Crystal, Symmetry, System, Theory, Remark, Result, experiment
GaAlNP, P3m1, "(11-20) surface, 8.7 Å film", DFT-LDA, doubtful: it includes the strain energy of another functional's geometry, surface energy 0.57 J/m², -
lithium iodate, #143, "neutral iodine vacancy defect, supercell size: 30 atoms, reference: pure elements", r2SCAN meta-GGA, -, formation energy 6.70 eV, -
delta-Ni2Al3, #164, -, MACE-MPA-0 (machine-learned potential), -, volume 13.9 Å³ per atom, -
2H-SnS2, P-3m1, "sheet, 3 layers", r²SCAN+D3(BJ), -, electron affinity 5.17 eV, SnS2 (P-3m1): electron affinity = 4.24 eV
In4TeSeS2, #6, -, r²SCAN+D3(BJ), -, calculated smallest direct gap 0.864 eV, -
Ag2CuIn, #156, -, DFT (PBEsol), -, volume 16.9 Å³ per atom, -
rhombohedral molybdenum disulfide, -, "2D sheet, 3-layer", r²SCAN+rVV10, -, calculated smallest direct gap 1.728 eV, -
Zr4Al3, Cmmm, "neutral Zr-on-Al antisite, 28-atom cell", DFT (PBE), -, density of states within about 0.4 eV of the Fermi level 0.767 states/eV per atom, -
(0 1 0)-oriented MgZn3S3Se surface, #8, 9.7-Å-thick slab, PBE+D3, doubtful: it includes the strain energy of another functional's geometry, surface energy 0.66 J/m², -
antimony telluride, #166, "arsenic incorporated on the tellurium sublattice (6-fold site), doped with 16.7% arsenic", PBE+D3(BJ), -, lattice constant a 4.163 Å; lattice constant c 29.36 Å; mean distance from the doped site to its 6 nearest neighbours 2.909 Å; change in volume per atom -6.661 %, -
(1 0 0)-oriented polar orthorhombic zirconia surface, -, 10.5-Å-thick slab, DFT-LDA, -, electron affinity 4.19 eV, ZrO2 (phase not stated): electron affinity = 2.5 eV
CuAu-ordered Ga2PAs, P-4m2, -, PBE+D3, -, calculated widest gap near the Fermi level 1.166 eV; calculated gap between filled and empty levels 1.166 eV, "Ga2PAs (alloy, F-43m): band gap = 2.0 eV (300 K)"